crystal; space group; case; functional; remark; volume [Å³ per atom]; lab value
Ca4TeSeF4; Cmmm; -; DFT-r2SCAN; -; 18.5; -
K₃Br₂ClF₆; C2/m; -; HISS; -; 23.8; -
Mo₃N; P6₃22; -; TM; -; 13.1; -
Si₅C₃; R3m; +1% [0001] uniaxial strain; DFT-PBEsol; -; 12.2; -
ordered In₀.₂₅Ga₀.₇₅P₀.₂₅Sb₀.₅As₀.₂₅; Pmm2; -2% [001] uniaxial strain; DFT-r2SCAN; -; 26.3; -
In₂B₅P₃As₄; R3m; -; DFT-r2SCAN; doubtful: this method may have relaxed the cell to another structure than the given one; 16.5; -
ordered Sr₁.₅Ca₀.₅Zn; P4/mmm; -; BEEF-vdW; -; 36.7; -
cubic HfCaF₆; -; -; DFT-HSE06; -; 19.4; -
Al₃Ir₄Hf; P4/mmm; -; MS-B86bl; -; 14.4; -
ordered Ga₀.₅Al₀.₅P₀.₂₅As₀.₇₅; R3m; -; B1WC; -; 21.8; -
MgSr₄Te₅; R3̄m; -; PET-OMAD-S (machine-learned potential); -; 33.7; -
Ba2LaRuO6; R-3; -0.75% biaxial strain in the (0001) plane; HISS; not the ground state; 15.3; unstrained Ba2LaRuO6 (P-1): volume 15.59 Å³/atom (diffraction)
RbBrF₆ (rubidium hexafluoridobromate(V)); R3̄m; -; r2SCAN+D3(BJ)-ATM; -; 16.2; -
In₂Al₅As₅Bi₂; R3m; -; DFT-r2SCAN; -; 26.9; -
YGe; P2₁/m; -; AM05; -; 22.1; -
TaTiBa₂O₆; Fm3̄m; -; DFT-PBEsol; -; 13.0; -
CuCdAu₂Sc₂; I4/mmm; -; BEEF-vdW; -; 18.9; -
ordered PbS₀.₈Se₀.₂; R3m; -; DFT (LDA); -; 26.9; -
ScY₃C₂Se₂; P3m1; -; PET-OMat-S (machine-learned potential); -; 19.4; -
Al₃ZnSc₂; R3̄m; -; BEEF-vdW; -; 17.8; -
Ga₃B₂P₅; Imm2; -; DFT-PBEsol; -; 16.2; -
Ag₂Sr₂AsPO₈; Amm2; -; PBEsol+D3(BJ); -; 14.1; -
As3BN4; P-43m; -; rev-vdW-DF2; -; 12.3; -
Ti2GaN; R-3m; at 20 GPa; optB86b-vdW; -; 11.7; -